Computed values

Ge3Si2C (Cm) by GFN1-xTB (tight binding) -> density of states within about 0.4 eV of the Fermi level 0.118 states/eV per atom
Sc2GaN3 (I4/mmm), (001) surface, 19.7 Å film by PW91 (remark: doubtful: it includes the strain energy of another functional's geometry) -> surface energy 0.87 J/m²
Cd2SeTe (P3m1), P dopant on a Te site, 1 of 9 replaced by PBEsol (remark: doubtful: it includes the strain energy of another functional's geometry) -> substitution energy 1.32 eV
MoSSe (P-3m1) by PBE+D3(BJ) -> energy of formation -0.83 eV per atom
RuCoAl2 (Fm-3m), neutral Al vacancy, 32 atoms/cell by rev-vdW-DF2 -> density of states within about 0.4 eV of the Fermi level 0.847 states/eV per atom
BiSbSeTe2, Zn substituting for Sb in a sheet, 14.3% Zn by PBE (remark: doubtful) -> work function 5.29 eV
In3Ga3As5Sb (P3m1), neutral Ga vacancy (site 2 of 3), 36-atom supercell, referenced to the pure elements by r2SCAN -> defect formation energy 1.37 eV
TiGeSi (F222), (110) surface, 6.4 Å film by PBE -> mean distance to the nearest neighbour 2.482 Å, distance between the film's outermost nuclei 6.038 Å, shortest distance between two atoms 2.436 Å
MnNiCl4, 2D form by r2SCAN -> electron affinity 4.97 eV
CdSnAs2 (R-3m), Ga dopant on a Sn site, 1 of 7 replaced by r2SCAN (remark: doubtful: it includes the strain energy of another functional's geometry) -> substitution energy 0.25 eV
Ge5Si (R3), As dopant on a Si site (site 2 of 2), 1 of 4 replaced by PBE -> substitution energy 0.20 eV
BeGeAs2 (R3m), (11-20) surface, 5.7 Å thick film by rev-vdW-DF2 -> work function 5.48 eV
RhPtPb4 (Cmme), (110) surface, 10.1 Å thick film by PBEsol -> work function 4.07 eV
YRe2GeC (Cmcm) by r2SCAN -> energy of formation -0.38 eV per atom
MnP-type ZrTe, (010) surface, 5.6 Å thick film by LDA -> density of states within about 0.2 eV of the Fermi level 0.985 states/eV per atom
Se5S4 (P1) by MACE-MPA-0+D3(BJ) (machine-learned potential) (remark: doubtful: it relaxed to a cell whose proportions differ from the given one's by over 8%) -> energy of formation 0.01 eV per atom
SiSn (Pmma), (100) surface, H-capped slab of thickness 12.4 Å by LDA -> electron affinity 3.82 eV
InAlP2 (P3m1), (11-20) surface, 4.0 Å thick film by PET-OMAD-S (machine-learned potential) -> surface energy 0.67 J/m²
R8 Ge, neutral single vacancy (site 2 of 2), 32 atoms/cell by LDA -> density of states within about 0.4 eV of the Fermi level 0.237 states/eV per atom
Mg7Zn (P-6m2) by PBE -> volume 21.7 Å³ per atom
Li2PtSb (F-43m), Si dopant on a Sb site, 1 of 8 replaced by PBE -> density of states within about 0.4 eV of the Fermi level 0.306 states/eV per atom
phenacite-type Ge3N4, (0001) surface, 7.7 Å thick film by r2SCAN -> calculated smallest direct gap 1.198 eV
AgP2 (P21/c), (001) surface, 14.5 Å thick film by HSE06@PBE -> electron affinity 4.86 eV
YTaO4 (P21) by LDA (remark: doubtful: it includes the strain energy of another functional's geometry) -> energy of formation -3.60 eV per atom [experiment: YTaO4 (M' monoclinic, P2/c): formation enthalpy -2067 kJ/mol (powder, 298 K, oxide melt solution calorimetry with literature oxide enthalpies)]